DFT results

RbTc2O3F3 (Fdd2)
functional: r2SCAN+rVV10
ΔH_f: -2.13 eV per atom

titanium trisulfide (TiS3) (P21/m)
functional: hybrid DFT (HSE06)
theoretical min. direct gap: 1.12 eV
measured: band gap = 0.9 eV (77 K, photocurrent spectroscopy)

Tl2AgCuTe2 (P-4m2)
functional: DFT (r2SCAN)
theoretical band gap: 0.55 eV

Na3LaBr6 (C2)
functional: r2SCAN+rVV10
theoretical band gap: 4.36 eV

(NO2)CoNF4 (Cm)
functional: r2SCAN+U+rVV10
ΔH_f: -1.16 eV per atom

CaFe2PdO5 (P4/mbm)
functional: DFT (r2SCAN)
ΔH_f: -1.70 eV per atom

rock-salt chromium monosulfide
functional: DFT (r2SCAN)
highest magnetic moment on any atom: 3.46 μ_B
spontaneous magnetization: 0.00 T
magnitude of the spin polarisation P at the Fermi energy: 0.0 %
energy of the lowest non-ferromagnetic order relative to the ferromagnetic state: -72 meV per magnetic atom
measured: CrS (C2/c): ordered moment = 3.4 μB (for Cr, 77 K)

Na2Mn2As2O7(AsO4) (P1)
functional: r2SCAN+U
volume per atom: 13.7 Å^3/atom

CaY2As2Br2 (R-3m)
functional: DFT (PBE)
mass density: 4.08 g cm⁻³
signed distance to the hull of all other phases (positive above): 143 meV/atom
atomisation energy per atom: 4.35 eV per atom

Pt3Bi2Se2 (I213)
functional: DFT (r2SCAN)
volume per atom: 22.8 Å^3/atom

NaLu2TaO6 (P21)
functional: G0W0 with spin-orbit coupling
theoretical band gap: 6.43 eV

silver(I) bromide (AgBr) (P3m1)
functional: hybrid DFT (HSE06)
theoretical min. direct gap: 2.05 eV
mass density: 5.50 g cm⁻³
signed distance to the hull of all other phases (positive above): 34 meV/atom
measured: AgBr (bromyrite, Fm-3m): density = 6.474 g/cm³; AgBr (phase not stated): smallest direct gap = 4.44 eV (4.2 K, exciton peak plus binding energy, optical absorption)

LuZrNi4B (F-43m)
functional: DFT (r2SCAN)
volume per atom: 14.4 Å^3/atom

Ra2FeRuO6 (R3m)
functional: r2SCAN+U
ΔH_f: -2.15 eV per atom

Fe3TiO6 (P-1)
functional: r2SCAN+U
volume per atom: 10.4 Å^3/atom

FeAl(PO4)2 (P1)
functional: r2SCAN+U
highest magnetic moment on any atom: 3.85 μ_B
spontaneous magnetization: 0.00 T
energy of the lowest non-ferromagnetic order relative to the ferromagnetic state: -3.3 meV per magnetic atom

NaLuP2S6 (P-1)
functional: hybrid DFT (HSE06)
theoretical band gap: 3.56 eV

LaIrC2 (P41)
functional: DFT (PBE)
mass density: 9.62 g cm⁻³
signed distance to the hull of all other phases (positive above): 38 meV/atom
atomisation energy per atom: 7.13 eV per atom
D(E_F): 0.19 per eV per atom

YMgCu4 (F-43m)
functional: DFT (r2SCAN)
total magnetic moment per atom: 0.00 Bohr magnetons per atom

Na4CrSeBr3 (P4/nmm)
functional: DFT (r2SCAN)
volume per atom: 24.4 Å^3/atom

Hf(AsO4)Cl (P4/nmm), gap: HSE06, wavelength: 589, thickness: 500
functional: DFT (r2SCAN)
theoretical Kane parameter E_p for the transition across the lowest direct bandgap: 0.00 eV

LiLuS2 (C2)
functional: DFT (r2SCAN)
modulus of rigidity: 43 GPa
Young's modulus: 103 GPa

Li8ON2 (R-3m)
functional: hybrid DFT (HSE06)
volume per atom: 8.3 Å^3/atom

KZnMoF6 (Pmma)
functional: DFT (r2SCAN)
highest magnetic moment on any atom: 1.67 μ_B
spontaneous magnetization: 0.00 T
energy of the lowest non-ferromagnetic order relative to the ferromagnetic state: -110 meV per magnetic atom

MgMnAl2O6 (R3)
functional: r2SCAN+U
remark: the magnetic order is undecided
highest magnetic moment on any atom: 2.64 μ_B
spontaneous magnetization: 0.39 T
energy of the lowest non-ferromagnetic order relative to the ferromagnetic state: 0.0 meV per magnetic atom

LaBi2O4I (P4/mmm)
functional: HSE06+D3
total magnetic moment per atom: 0.00 Bohr magnetons per atom

Cs2NiP2 (Cmcm)
functional: hybrid DFT (HSE06)
theoretical min. direct gap: 1.98 eV

cadmium gallate spinel
functional: r2SCAN+rVV10
mass density: 6.62 g cm⁻³
signed distance to the hull of all other phases (positive above): -9 meV/atom
atomisation energy per atom: 4.60 eV per atom
measured: density = 6.62 g/cm³ (spinel, X-ray density)

YNiIr4 (P6/mmm)
functional: DFT (r2SCAN)
mass density: 15.47 g cm⁻³
signed distance to the hull of all other phases (positive above): 64 meV/atom
atomisation energy per atom: 6.59 eV per atom
D(E_F): 0.84 per eV per atom

barium monoferrite (BaFe2O4) (P21)
functional: r2SCAN+U
ΔH_f: -2.16 eV per atom

Na2EuTa2O7 (I4/mmm)
functional: DFT (r2SCAN)
highest magnetic moment on any atom: 6.70 μ_B
spontaneous magnetization: 0.00 T
magnitude of the spin polarisation P at the Fermi energy: 0.0 %
energy of the lowest non-ferromagnetic order relative to the ferromagnetic state: -5 meV per magnetic atom

Cs2Nb3Tc3S6 (Pm)
functional: r2SCAN+rVV10
ΔH_f: -1.09 eV per atom